First-principles data

| crystal | symmetry | case | theory | volume [Å³ per atom] | measured |
|---|---|---|---|---|---|
| LaZnAl | Imm2 | - | PET-OMat-S (machine-learned potential) | 23.2 | - |
| PtTa₅ | No. 12 | -0.75% biaxial strain in the (100) plane | EAM (force field) | 17.7 | - |
| Na₂KP | No. 59 | -0.75% biaxial strain in the (001) plane | WC | 27.7 | - |
| NbTaHfC₃ | No. 99 | - | HSE06 | 11.5 | - |
| Na3H2At | I4/mmm | -1% biaxial strain in the (001) plane | r2SCAN | 20.8 | - |
| Ga4AlPN3Sb | Cm | - | PET-MAD-S 1.6 (machine-learned potential) | 15.4 | - |
| Al₃Pd₄La | No. 166 | - | LDA | 16.9 | - |
| HfZnN₂ | No. 166 | - | HSE06 | 11.1 | - |
| ScY₃S₄ | No. 221 | - | PET-OMAD-S (machine-learned potential) | 19.6 | - |
| NaNdSe2 | R-3m | - | r2SCAN | 27.2 | - |
| Ti6Sn2O | Fm-3m | - | PBEsol+U | 16.7 | - |
| IrKTe₂ | No. 164 | - | PBEsol0 | 27.2 | - |
| AuNaC₂ | No. 123 | - | r2SCAN | 18.0 | - |
| Al₂Ca₃O₆ | No. 139 | at 6 GPa | r2SCAN | 11.1 | Al2Ca3O6 (Pm-3m) at ambient pressure: volume 13.43 Å³/atom (diffraction) |
| Sr2Ag | Pnnm | at 1 GPa | AM05 | 39.0 | - |
| Zn₂HgCdSe₄ | No. 8 | +1% uniaxial strain along [100] | PET-MAD-S 1.6+D3(BJ) (machine-learned potential) | 25.5 | - |
| Mg2ZnS2Te | Cmc21 | - | HSE12 | 24.7 | - |
| BiSrNa₂F | No. 123 | - | HSE06 | 24.4 | - |
| Zn₃PdCa₂ | No. 166 | - | HSE06 | 20.0 | - |
| Zr₃SiC | No. 221 | - | r2SCAN | 17.8 | - |
| SiGe | No. 160 | - | PBEsol | 21.2 | - |
| Ta₂Ge | No. 139 | - | HSEsol | 16.6 | - |
| W5Mo4 | C2/m | - | EAM (force field) | 15.9 | - |
| Bi₃Cd₂Mg₂K | No. 166 | - | HISS | 32.5 | - |